Computed values

When Ac3SnI3 in I4132, No. 214 is calculated with r2SCAN+rVV10, the volume is 42.5 Å³ per atom. When LaSnBi in Cmcm, No. 63 is calculated with r2SCAN meta-GGA, the volume is 31.6 Å³ per atom. When CeMnH4 in Cmcm, No. 63 is calculated with r2SCAN meta-GGA, the volume is 9.2 Å³ per atom. We ran r2SCAN meta-GGA on BaCaCoN2 in C2/m, No. 12 and found that its volume is 19.1 Å³ per atom. When CuMn2O6 in Pnnm, No. 58 is calculated with r2SCAN+U, the volume is 9.3 Å³ per atom. When Ga2SbP in P-4m2 is calculated with r2SCAN+rVV10, the volume is 24.0 Å³ per atom. We ran r2SCAN meta-GGA on GaTi8N4 in I4/m, No. 87 and found that its volume is 12.5 Å³ per atom. We ran r2SCAN+rVV10 on RbAg2Br3 in Cmcm, No. 63 and found that its volume is 31.5 Å³ per atom. We ran r2SCAN meta-GGA on LuCoGe in Pnma, No. 62 and found that its volume is 16.7 Å³ per atom. We ran r2SCAN+U on Ba2La2Cu2Ti2O11 in P4/mmm, No. 123 and found that its volume is 12.9 Å³ per atom. When NbMnSi in P-62m is calculated with r2SCAN meta-GGA, the volume is 14.4 Å³ per atom. Experimentally, NbMnSi (P-62m) has a volume of 14.07 Å³/atom (diffraction). We ran r2SCAN+U on Ti8O13 in R-3, No. 148 and found that its volume is 12.1 Å³ per atom. We ran HSE06 hybrid DFT on HfMoN2 in P63/mmc and found that its volume is 11.0 Å³ per atom. We ran r2SCAN+rVV10 on CuPt-type In0.5Ga0.5P and found that its volume is 22.8 Å³ per atom. We ran r2SCAN meta-GGA on Ni2TiAl in Fm-3m, No. 225 and found that its volume is 12.5 Å³ per atom. When Mg2GeSiN4 in Pc is calculated with HSE06 hybrid DFT, the volume is 11.1 Å³ per atom. We ran r2SCAN meta-GGA on Na4TeO5 in P-1, No. 2 and found that its volume is 12.1 Å³ per atom. When it is measured, the volume is 11.88 Å³/atom (diffraction). When Ag2In2SeS3 in C2 is calculated with r2SCAN+rVV10, the volume is 25.0 Å³ per atom. When BaGe2P2 in P42mc, No. 105 is calculated with r2SCAN meta-GGA, the volume is 25.1 Å³ per atom. Experimentally, it has a volume of 24.66 Å³/atom (diffraction). We ran r2SCAN meta-GGA on CuNiGe2O6 in P-1, No. 2 and found that its volume is 10.8 Å³ per atom. When MgAgSb in F-43m is calculated with r2SCAN meta-GGA, the volume is 24.6 Å³ per atom. Experimentally, MgAgSb (I-4c2) has a volume of 22.27 Å³/atom (diffraction). When ScPdGa in Pnma, No. 62 is calculated with r2SCAN meta-GGA, the volume is 17.2 Å³ per atom. We ran r2SCAN+U on Mn2FeCr3O8 in R-3m, No. 166 and found that its volume is 10.8 Å³ per atom. We ran r2SCAN meta-GGA on Al2IrO6 in P321 and found that its volume is 9.4 Å³ per atom.